First-principles data

Al<sub>4</sub>N<sub>3</sub>P [#8] was studied in r2SCAN meta-GGA (remark: without LO-TO splitting), where its highest phonon wavenumber at q = 0 (without LO–TO splitting) equals 664 cm^-1.
Within r2SCAN+D3(BJ), Zr2HfN3 [Immm] (on the lattice of Zr2NbN3) is found to have a density of states within about 0.2 eV of the Fermi energy of 0.301 states/eV per atom.
ordered Ba<sub>2</sub>Zn<sub>0.5</sub>Cd<sub>0.5</sub> [#65] was studied in GGA-PBEsol, where its θ<sub>D</sub>^el equals 140.6 K.
Experiment gives unstrained In2O3 (cubic bixbyite, Ia-3) a band gap of 2.7 eV (single crystal, photoemission). indium(III) oxide [#12] (uniaxial strain ∥ [100]: -1.5%) was studied in HSE06 hybrid DFT, where its calculated E<sub>g</sub> (direct) equals 2.253 eV, its E<sub>strain</sub> equals 0.814 meV per atom and its uniaxial stress (+ tensile, − compressive) equals -1.409 GPa.
Measurements on unstrained AgGaO2 (α, R-3m) find a band gap of 2.4 eV. α-AgGaO2 [R-3m] (-1.5% uniaxial strain along [1-100]) was studied in HSE06 hybrid DFT, where its calculated E<sub>gap</sub> equals 2.03 eV.
As measured, FeB (Pnma) has an ordered moment of 1.1 μB (for Fe, 4 K, magnetisation). iron monoboride [#63] was studied in AM05, where its density of states within about 0.2 eV of the Fermi energy equals 0.807 states/eV per atom, its mean Fermi velocity ⟨v<sub>F</sub>⟩ equals 2.447 10⁵ m/s, its degree of spin polarisation around E<sub>F</sub> equals -56.87 % and its maximum local spin moment equals 1.127 Bohr magnetons.
In experiments on unstrained PbTiO3 (tetragonal perovskite, P4mm), the highest zone-centre phonon is 626.8 cm⁻¹ (ceramic, 300 K, unpolarised Raman). Within GGA-PBEsol, tetragonal PbTiO3 [P4mm] (+2% biaxial strain in the (100) plane) (remark: without LO-TO splitting) is found to have a highest phonon wavenumber at q = 0 (without LO–TO splitting) of 703 cm^-1.
Within OFR2, Y<sub>2</sub>ScAlO<sub>6</sub> [#12] is found to have a formation enthalpy of -3.51 eV/atom.